At the DFT (LDA) level, Mn5Ni in Amm2 shows a computed bandgap energy of 0.00 eV.

At the HSE03 level, TiSiC₂ in P6₃mc (+0.75% uniaxial strain parallel to [11-20]) shows a computed bandgap energy of 1.75 eV.

According to DFT (r2SCAN), MoPd₄Ag in Pmmm has a computed bandgap energy of 0.00 eV.

According to evGW@r2SCAN, C₈H₂₆Al₂N₄ in P-1 (at p = 6 GPa) has a computed bandgap energy of 6.77 eV.

At the SCAN+rVV10 level, TiS₃ in P2₁/m (shear strain of +3% between the [010] and [001] directions) shows a computed bandgap energy of 0.49 eV. In the lab, unstrained TiS3 (P21/m) shows a band gap of 1.0 eV.

According to evGW@r2SCAN, SnS₂ in P-6m2 has a computed bandgap energy of 1.47 eV. Measurements on SnS2 (hexagonal, P-3m1) find a band gap of 2.22 eV (300 K).

According to hybrid DFT (HSE06), ordered MgHf₀.₅Zr₀.₅N₂ in P2/m (biaxially strained by -2% in the (001) plane) has a computed bandgap energy of 1.95 eV.

At the HSE06@PBE level, In2AlN3 in P3m1 (+1% uniaxial strain along [0001]) shows a computed bandgap energy of 1.24 eV.

According to HSE06+D3, SiH₄ in C2/c (at p = 4 GPa) has a computed bandgap energy of 5.85 eV.

According to HSE12, C₁₅H₃₀InN₃O₃S₃ in P-1 (at p = 1.5 GPa) has a computed bandgap energy of 5.26 eV.

At the hybrid DFT (HSE06) level, Sn2SeTe in Pmn21 shows a computed bandgap energy of 0.80 eV.

According to rev-vdW-DF2, β-PbO (at p = 4 GPa) has a computed bandgap energy of 1.79 eV. In experiments on PbO (orthorhombic, Pbcm) at ambient pressure, the band gap is 2.7 eV (indirect).